| formula | space group | theory | remark | result | lab value |
|---|---|---|---|---|---|
| ordered ZnS0.4Se0.4Te0.2 | R3m | Stillinger-Weber (force field) | - | C44 27.40 GPa | - |
| Sn2SiGe3 | P3m1 | DFT-PBEsol | - | C44 32.91 GPa | - |
| MnCo4Ni3 | P-4m2 | SevenNet-l3i5 (machine-learned potential) | - | C44 148.3 GPa; Poisson's ratio (Voigt–Reuss–Hill average) 0.267 | - |
| β-Sn3N4 | P6_3/m | PET-OMat-S (machine-learned potential) | - | C44 20.22 GPa; Poisson's ratio (Voigt–Reuss–Hill average) 0.376; Vickers hardness predicted by an empirical model 4.481 GPa; longitudinal wave velocity of the polycrystalline aggregate 5.113 km/s; isotropic aggregate V_S 2.281 km/s; θ_D^el 297.2 K | Sn3N4 (Fd-3m): nanoindentation hardness 13 GPa (polycrystal, load 0.003 N, nanoindentation) |
| corundum-type Ga2O3 | - | SevenNet-0 (machine-learned potential) | - | C44 61.17 GPa; Poisson's ratio (Voigt–Reuss–Hill average) 0.332; longitudinal wave velocity of the polycrystalline aggregate 7.007 km/s; isotropic aggregate V_S 3.513 km/s; θ_D^el 543.6 K | Ga2O3 (C2/m): Debye temperature 738 K; Ga2O3 (β, C2/m): Poisson's ratio 0.295 (298 K, Voigt average of measured single-crystal stiffnesses) |
| TaNbC | P3m1 | PET-OMat-S (machine-learned potential) | - | C44 77.25 GPa; Poisson's ratio (Voigt–Reuss–Hill average) 0.301 | - |
| Hf2N2S | P6_3/mmc | SevenNet-l3i5 (machine-learned potential) | - | C44 62.05 GPa; Poisson's ratio (Voigt–Reuss–Hill average) 0.332; longitudinal wave velocity of the polycrystalline aggregate 5.075 km/s; isotropic aggregate V_S 2.543 km/s; θ_D^el 349.7 K | - |
| InAlO3 | R3c | SevenNet-0+D3(BJ) (machine-learned potential) | - | C44 79.36 GPa; maximum zone-centre vibrational frequency of the computational cell 669.8 1/cm; Poisson's ratio (Voigt–Reuss–Hill average) 0.281; longitudinal wave velocity of the polycrystalline aggregate 6.843 km/s; isotropic aggregate V_S 3.774 km/s; θ_D^el 575.0 K | - |
| Sr2ZrSnO6 | P4/mmm | DFT-PBEsol | - | C44 78.40 GPa; maximum zone-centre vibrational frequency of the computational cell 808.4 1/cm; Poisson's ratio (Voigt–Reuss–Hill average) 0.259; longitudinal wave velocity of the polycrystalline aggregate 7.020 km/s; isotropic aggregate V_S 4.006 km/s; θ_D^el 553.1 K | - |
| ZnSiO3 | R32 | MACE-MPA-0 (machine-learned potential) | - | C44 78.84 GPa | - |
| AgInTe2 | P-4m2 | DFT-PBE | - | C44 18.17 GPa; Poisson's ratio (Voigt–Reuss–Hill average) 0.347; longitudinal wave velocity of the polycrystalline aggregate 3.127 km/s; isotropic aggregate V_S 1.512 km/s; θ_D^el 154.1 K | AgInTe2 (I-42d): longitudinal speed of sound 3.12 km/s (at room temperature, by ultrasonic pulse-echo, on a polycrystal), transverse speed of sound 1.5 km/s (at room temperature, by ultrasonic pulse-echo, on a polycrystal), Debye temperature 156 K (calorimetric, low-temperature heat capacity) |
| GdYN2 | P4/mmm | SevenNet-0 (machine-learned potential) | - | C44 84.76 GPa | - |
| Cs3TaO8 | I-42m | DFT (LDA) | - | C44 8.95 GPa; Poisson's ratio (Voigt–Reuss–Hill average) 0.341; longitudinal wave velocity of the polycrystalline aggregate 3.224 km/s; isotropic aggregate V_S 1.585 km/s; θ_D^el 204.8 K | - |
| ordered AgAl0.75Ga0.25O2 | R-3m | DFT-PBEsol | - | C44 19.14 GPa; ΔE_mix vs. R-3m AgGaO2 and R-3m AgAlO2 5.110 meV/atom; Poisson's ratio (Voigt–Reuss–Hill average) 0.341 | - |
| Mg4AsCl5 | P-62m | DFT (LDA) | - | C44 12.47 GPa; Poisson's ratio (Voigt–Reuss–Hill average) 0.395 | - |
| ordered Hg0.5Zn0.5S0.5Se0.5 | R3m | Stillinger-Weber (force field) | - | C44 25.63 GPa; Poisson's ratio (Voigt–Reuss–Hill average) 0.323; longitudinal wave velocity of the polycrystalline aggregate 4.076 km/s; isotropic aggregate V_S 2.083 km/s; θ_D^el 240.8 K | - |
| hexagonal diamond (C) | - | DFT-PBEsol | - | C44 461.9 GPa; Poisson's ratio (Voigt–Reuss–Hill average) 0.077; longitudinal wave velocity of the polycrystalline aggregate 18.12 km/s; isotropic aggregate V_S 12.27 km/s; θ_D^el 2239 K | C (diamond): Poisson's ratio 0.0691 (single crystal, average over directions); C (diamond, 3-layer polytype, Fd-3m): Debye temperature 1860 K (calorimetric, fitted where Cm = half of 3R); C (diamond, Fd-3m): longitudinal speed of sound 18000 m/s (average value), transverse speed of sound 12.3 km/s (derived from measured elastic constants) |
| ordered Cd0.2Zn0.8S0.8Te0.2 | R3m | MACE-MPA-0 (machine-learned potential) | - | C44 18.02 GPa; Poisson's ratio (Voigt–Reuss–Hill average) 0.322; longitudinal wave velocity of the polycrystalline aggregate 4.287 km/s; isotropic aggregate V_S 2.196 km/s; θ_D^el 257.0 K | - |
| ordered Mg0.5Cd0.25Zn0.25O | P4/mmm | MACE-MPA-0 (machine-learned potential) | - | C44 77.57 GPa | - |
| Be4TiV | F-43m | DFT-PBEsol | - | C44 106.6 GPa; maximum local spin moment 1.293 μB | - |
| GdFe2Ge2 | I4/mmm | MACE-MPA-0 (machine-learned potential) | doubtful: it relaxed to a cell whose proportions differ from the given one's by over 8% | C44 46.96 GPa; Poisson's ratio (Voigt–Reuss–Hill average) 0.318; longitudinal wave velocity of the polycrystalline aggregate 4.208 km/s; isotropic aggregate V_S 2.175 km/s; θ_D^el 286.3 K | - |
| Fe3Co2Ni | P4/mmm | PET-OMat-S (machine-learned potential) | - | C44 105.4 GPa | - |
| YFeNiPt3 | P-6m2 | SevenNet-0 (machine-learned potential) | - | C44 32.04 GPa; maximum zone-centre vibrational frequency of the computational cell 238.2 1/cm; Poisson's ratio (Voigt–Reuss–Hill average) 0.359; longitudinal wave velocity of the polycrystalline aggregate 4.047 km/s; isotropic aggregate V_S 1.896 km/s; θ_D^el 247.0 K | - |
| CoAl4 | R-3m | SevenNet-l3i5 (machine-learned potential) | - | C44 21.39 GPa | - |